First-principles data

PBEsol gives orthorhombic PtSi (+2% strain applied along the [100] axis) a cell length a of 5.696 Å, a unit-cell edge length b of 3.577 Å, a c of 5.889 Å, a density ρ of 12.35 g cm⁻³, an avg. NN distance r$_{NN}$ of 2.432 Å and a smallest first-neighbour distance of platinum of 2.432 Å. In the lab, PtSi (Pnma) shows a = 5.577 Å (diffraction, on the paper's own axes). In the lab, unstrained PtSi (MnP type, Pnma) shows a density of 12.394 g/cm³ (X-ray density).
PBE gives Pb3SnSe4 (P4/mmm) (+0.8% uniaxial strain along [110]) a cell length a of 4.380 Å, a c of 12.39 Å, a density ρ of 7.383 g cm⁻³, an avg. NN distance r$_{NN}$ of 3.069 Å, a smallest first-neighbour distance of tin of 3.048 Å and a maximum first-shell Sn–neighbour separation r$_{max}$ of 3.110 Å.
PBE predicts that FeRuSe$_{2}$Te$_{2}$ (No. 10) (ε$_{biax}$ = +1.5% in the (100) plane) (remark: doubtful) has a cell length a of 5.079 Å, a unit-cell edge length b of 3.903 Å, a c of 6.233 Å, a density ρ of 7.672 g cm⁻³, an avg. NN distance r$_{NN}$ of 2.496 Å and a smallest first-neighbour distance of iron of 2.450 Å.
PBE predicts that O$_{6}$Sr$_{2}$TiZr (No. 99) has a cell length a of 4.038 Å, a c of 8.292 Å, a density ρ of 5.039 g cm⁻³ and an avg. NN distance r$_{NN}$ of 2.110 Å.
PBE gives NiO$_{3}$Tl (No. 161) a cell length a of 5.382 Å, a c of 13.32 Å, a density ρ of 9.274 g cm⁻³ and an avg. NN distance r$_{NN}$ of 2.009 Å.
PBE gives Cu2NiSn (F-43m) (at 15 GPa) a cell length a of 5.888 Å, a density ρ of 9.909 g cm⁻³, an avg. NN distance r$_{NN}$ of 2.549 Å, a smallest first-neighbour distance of nickel of 2.549 Å, a maximum first-shell Ni–neighbour separation r$_{max}$ of 2.549 Å and a (V − V$_{0}$)/V$_{0}$ of -8.795 %.
PBE predicts that CsKFe4As4 (Cmmm) (-2.25% uniaxial strain along [100]) has a cell length a of 5.191 Å, a unit-cell edge length b of 15.22 Å, a c of 5.315 Å, a density ρ of 5.498 g cm⁻³, an avg. NN distance r$_{NN}$ of 2.578 Å and a smallest first-neighbour distance of iron of 2.342 Å.
LDA predicts that Zn2AsBr (P3m1) (-1.5% biaxial strain in the (11-20) plane) has a cell length a of 4.023 Å, a c of 6.564 Å, a density ρ of 5.083 g cm⁻³, an avg. NN distance r$_{NN}$ of 2.392 Å, a smallest first-neighbour distance of bromine of 2.589 Å and a maximum first-shell Br–neighbour separation r$_{max}$ of 2.876 Å.
PBE+D3(BJ) predicts that BiSbSe3 (R3m) (-1% uniaxial strain along [11-20]) has a cell length a of 4.083 Å, a c of 28.34 Å, a density ρ of 6.956 g cm⁻³, an avg. NN distance r$_{NN}$ of 2.860 Å, a smallest first-neighbour distance of selenium of 2.803 Å and a maximum first-shell Se–neighbour separation r$_{max}$ of 3.057 Å.
PBEsol gives ClP$_{2}$SrTa (No. 46) a cell length a of 9.753 Å, a unit-cell edge length b of 6.940 Å, a c of 6.724 Å, a density ρ of 5.341 g cm⁻³ and an avg. NN distance r$_{NN}$ of 2.500 Å.
PBE gives TaVMoSi6 (P2) (at 6 GPa) a cell length a of 4.620 Å, a unit-cell edge length b of 6.436 Å, a c of 4.630 Å, a density ρ of 6.880 g cm⁻³, an avg. NN distance r$_{NN}$ of 2.497 Å and a smallest first-neighbour distance of vanadium of 2.494 Å.
r2SCAN gives Co$_{2}$NiRu$_{2}$Si$_{10}$ (No. 160) (ε$_{biax}$ = +1% in the (0001) plane) a cell length a of 3.811 Å, a c of 48.88 Å, a density ρ of 5.343 g cm⁻³, an avg. NN distance r$_{NN}$ of 2.335 Å, a smallest first-neighbour distance of silicon of 2.248 Å and a maximum first-shell Si–neighbour separation r$_{max}$ of 2.728 Å.
PBE predicts that V2IrIn3 (P63/mmc) has a cell length a of 5.727 Å and a c of 8.220 Å.
PBE predicts that In3ScO6 (R3) has a cell length a of 5.523 Å, a c of 14.71 Å, a density ρ of 6.221 g cm⁻³, an avg. NN distance r$_{NN}$ of 2.127 Å, a smallest first-neighbour distance of scandium of 2.089 Å and a maximum first-shell Sc–neighbour separation r$_{max}$ of 2.216 Å.
PBEsol gives FeLi$_{2}$Ni$_{3}$O$_{8}$ (No. 166) (+1.5% strain applied along the [0001] axis) (remark: doubtful) a cell length a of 5.641 Å, a c of 13.99 Å, a density ρ of 4.832 g cm⁻³, an avg. NN distance r$_{NN}$ of 1.898 Å, a smallest first-neighbour distance of lithium of 1.934 Å and a maximum first-shell Li–neighbour separation r$_{max}$ of 1.945 Å.
PBEsol predicts that B2 AlNi has a cell length a of 2.863 Å, a density ρ of 6.065 g cm⁻³, an avg. NN distance r$_{NN}$ of 2.479 Å, a smallest first-neighbour distance of nickel of 2.479 Å and a maximum first-shell Ni–neighbour separation r$_{max}$ of 2.479 Å. In the lab, AlNi (Pm-3m) shows a = 2.89 Å (β, cP2) and a density of 5.88 g/cm³.